DFT results

Formula; Space group; Functional; Result; observed
Cr4Fe; C2/m; DFT (r2SCAN); largest local spin moment inside an integration sphere 2.41 μ_B; -
Al2TiCl8; P2_1/c; r2SCAN+U+rVV10; "largest local spin moment inside an integration sphere 1.57 μ_B; energy of the most stable non-altermagnetic spin configuration with respect to the most stable altermagnetic one -1.0 meV per magnetic atom"; -
LaCr6S8; R-3; DFT (r2SCAN); largest local spin moment inside an integration sphere 2.89 μ_B; -
TaV5Pt2; P-4m2; DFT (r2SCAN); "largest local spin moment inside an integration sphere 0.92 μ_B; splitting between spin-up and spin-down bands averaged over the top 1 eV of filled states 0.015 eV; mean spin-splitting energy over the first 1 eV of the unoccupied bands 0.033 eV; maximum current spin polarization 6 %"; -
SrRuO3; P63mc; DFT (r2SCAN); "largest local spin moment inside an integration sphere 0.68 μ_B; energy of the most stable non-altermagnetic spin configuration with respect to the most stable altermagnetic one -84 meV per magnetic atom"; SrRuO3 (Pnma): ordered moment = 1.4 μB (for Ru, at a low temperature, by neutron diffraction, on a powder)
Zr3Co2RhGa3; P-62m; DFT (r2SCAN); "largest local spin moment inside an integration sphere 1.04 μ_B; splitting between spin-up and spin-down bands averaged over the top 1 eV of filled states 0.014 eV; mean spin-splitting energy over the first 1 eV of the unoccupied bands 0.006 eV; maximum current spin polarization 0.0 %; energy of the most stable non-altermagnetic spin configuration with respect to the most stable altermagnetic one 13 meV per magnetic atom"; -
MnPt6Ge; P4/mmm; DFT (r2SCAN); largest local spin moment inside an integration sphere 4.19 μ_B; -
Ti3Ni2Pd3; Immm; DFT (r2SCAN); largest local spin moment inside an integration sphere 0.71 μ_B; -
Mg14NiCoO16; Pmmm; r2SCAN+U; largest local spin moment inside an integration sphere 2.57 μ_B; -
Fe6NiP4; P-6m2; DFT (r2SCAN); largest local spin moment inside an integration sphere 2.36 μ_B; -
Tl4CrI6; Cccm; r2SCAN+U+rVV10; "largest local spin moment inside an integration sphere 3.73 μ_B; energy of the most stable non-altermagnetic spin configuration with respect to the most stable altermagnetic one -1.3 meV per magnetic atom"; -
SrCrVO5; C2/c; r2SCAN+U; "largest local spin moment inside an integration sphere 2.26 μ_B; splitting between spin-up and spin-down bands averaged over the top 1 eV of filled states 0.020 eV; mean spin-splitting energy over the first 1 eV of the unoccupied bands 0.058 eV; energy of the most stable non-altermagnetic spin configuration with respect to the most stable altermagnetic one -0.1 meV per magnetic atom"; -
columbite-(Fe) (FeNb2O6); -; r2SCAN+U; "largest local spin moment inside an integration sphere 3.48 μ_B; splitting between spin-up and spin-down bands averaged over the top 1 eV of filled states 0.000 eV; mean spin-splitting energy over the first 1 eV of the unoccupied bands 0.010 eV; energy of the most stable non-altermagnetic spin configuration with respect to the most stable altermagnetic one 0.1 meV per magnetic atom"; ordered moment = 3.87 μB (for Fe, 4.2 K)
Cs2CeThSe4; P2/m; r2SCAN+rVV10; largest local spin moment inside an integration sphere 1.11 μ_B; -
LiAg2CuCl6; P1; r2SCAN+U; largest local spin moment inside an integration sphere 0.56 μ_B; -
Mn2Sb3O5I3; P-1; r2SCAN+U+rVV10; largest local spin moment inside an integration sphere 4.20 μ_B; -
Y13Mg2; P-1; DFT (r2SCAN); largest local spin moment inside an integration sphere 0.37 μ_B; -
Zn2MnSbO6; P1; r2SCAN+U; largest local spin moment inside an integration sphere 3.35 μ_B; -
MnIn2I8; C2/m; r2SCAN+U+rVV10; largest local spin moment inside an integration sphere 4.63 μ_B; -
Li2AcPuO6; R-3; r2SCAN+U; largest local spin moment inside an integration sphere 1.25 μ_B; -
Fe2NiIr5; I4/mmm; DFT (r2SCAN); "largest local spin moment inside an integration sphere 3.22 μ_B; energy of the most stable non-altermagnetic spin configuration with respect to the most stable altermagnetic one -284 meV per magnetic atom"; -
V5Cr4Al; P4/mmm; DFT (r2SCAN); largest local spin moment inside an integration sphere 1.70 μ_B; -
V3Cu2; I4/mmm; DFT (r2SCAN); largest local spin moment inside an integration sphere 1.24 μ_B; -
MnCo5Zn2; I4/mmm; DFT (r2SCAN); largest local spin moment inside an integration sphere 3.20 μ_B; -